Calculated properties

DFT-LDA run on LaBa2SbO6 in R-3, #148, -1% biaxial strain in the (0001) plane finished: volume = 15.4 Å³ per atom
EAM (force field) run on AlAgCo in Pm, #6, at 2.5 GPa finished: volume = 15.0 Å³ per atom
DFT (PBE) run on CaF2 in Fm-3m, #225 finished: volume = 13.9 Å³ per atom [measured: volume = 13.59 Å³/atom (298 K, diffraction)]
PET-OMAD-S (machine-learned potential) run on Ga2ScB3As6 in P3m1 finished: volume = 18.2 Å³ per atom